With BLYP, we obtain for the (0001) face of low quartz (SiO2) (thickness t = 7.4 Å) an IP of 8.31 eV. In the lab, SiO2 (amorphous) shows an ionisation energy of 9.4 eV. With DFT (PBE), we obtain for a (10-10) film of AuSn (about 12 Å thick, with Cd for the outermost Sn) a calculated energy gap of 0.00 eV. With PBE0, we obtain for ordered Zn0.5Cd0.5GeP2 in I-4 a calculated energy gap of 2.48 eV. With DFT (r2SCAN), we obtain for C substituting for N (next to 3 In and 1 Sc) in InGaSc2N4 in P3m1 (1 in 16) a cell length a of 3.457 angstrom, a c-axis lattice parameter of 10.84 angstrom, an average distance from the dopant site to its 4 nearest neighbors of 2.177 angstrom and a change in average atomic volume of 0.744 %. Calculations on B20 NiSi with DFT (PBE) yield an atomic volume of 11.5 Å³/atom. When NiSi (Pnma) is measured, the volume is 12.09 Å³/atom (diffraction). With DFT (PBE), we obtain for a 2H-Si0.5Ge0.5(11-20) slab (9.9 Å layer with hydrogen surface passivation) an IP of 4.64 eV. Calculations on 2H-PbI2 in P-3m1 with r²SCAN+D3(BJ) yield a cell length a of 4.582 angstrom, a c-axis lattice parameter of 7.085 angstrom, a crystal density of 5.943 g/cm3, an average nearest-neighbor distance ⟨dNN⟩ of 3.242 angstrom and a mean layer spacing of 7.085 angstrom. Experimentally, PbI2 (P-3m1) has a = 4.54 Å and a density of 6160 kg/m³ (hexagonal, 298 K). Calculations on an ordered Si0.5Ge0.5O2(1 0 0) slab in Cmmm (thickness t = 9.2 Å) with DFT (PBE) yield an average nearest-neighbor distance ⟨dNN⟩ of 1.792 angstrom, a distance between the top and bottom atomic planes of the slab of 8.682 angstrom and a shortest interatomic contact of 1.716 angstrom. Calculations on the (010) surface of CdPbO2 in P21/m (8.0 Å film) with DFT (PBEsol) yield a CBM depth below vacuum of 3.12 eV. With SevenNet-0 (machine-learned potential), we obtain for ordered Hf0.5Zr0.5Mo1.5W0.5 in R3m a vt (polycrystal) of 1.849 km s⁻¹ and a Debye temperature from elastic constants of 236.3 K. With hybrid DFT (HSE06), we obtain for a 2D slab of S1 Sb1 Sc1 Se1 Te1 (remark: doubtful) an IP of 6.53 eV. With DFT (r2SCAN), we obtain for HfTi2SiO8 in Pm a conduction-band effective mass of 1.23 mₑ.